Simulation summary

- Ni₅Pd₃ (space group I4/mmm), (001) biaxial strain, ε = +0.5%: PBEsol theoretical bandgap 0.00 eV
- Li₃CuC₂O₆ (space group C2/m), P = 12 GPa: PBE CBM effective mass 1.46 m_0
- zinc-blende aluminum phosphide, uniaxial strain ∥ [110]: +1.6%: PBEsol+D3 E(ε) − E(0) 1.940 meV atom⁻¹, uniaxial normal stress (compression negative) 1.877 GPa
- ZrSi₄Ge₅ (space group R3m): MACE-MPA-0 (machine-learned potential) volume per atom 22.8 Å³/atom
- TaSiC₂ (space group P6₃mc): RPBE DOS within ~0.4 eV of EF 0.350 states/eV per atom
- cubic titanium carbide: PBEsol compression modulus 267 GPa [experiment: bulk modulus = 242 GPa (rock-salt)]
- IrO2 (space group P42/mnm): PBE volume per atom 11.0 Å³/atom [experiment: volume = 10.68 Å³/atom (diffraction)]
- ordered In₀.₇₅Al₀.₁₂₅Ga₀.₁₂₅S (space group Amm2): PBE theoretical bandgap 0.98 eV
- LiMnAs (space group P4/nmm): PBEsol a-axis lattice constant 4.072 Å, c-axis lattice parameter 6.067 Å, volumetric mass density 4.516 g/cc, average nearest-neighbor distance 2.517 Å, minimum distance from Mn to its nearest neighbors 2.471 Å, largest Mn–ligand distance in the first coordination shell 2.471 Å [experiment: a = 4.262 Å (10 K, neutron powder diffraction), density = 4.02 g/cm³ (LiMnP type, measured density)]
- K₄CdP₂ (space group R3̄m): HSE06@PBE theoretical bandgap 1.65 eV
- TaNb3Co8 (space group P3m1), no spin: LDA DOS within ~0.4 eV of EF 1.476 states/eV per atom
- tetragonal YOCl (space group P4/nmm), +4.5% biaxial strain in the (110) plane, other dimensions held: PBE (remark: without LO-TO splitting) highest optical phonon frequency at Γ 494 cm^-1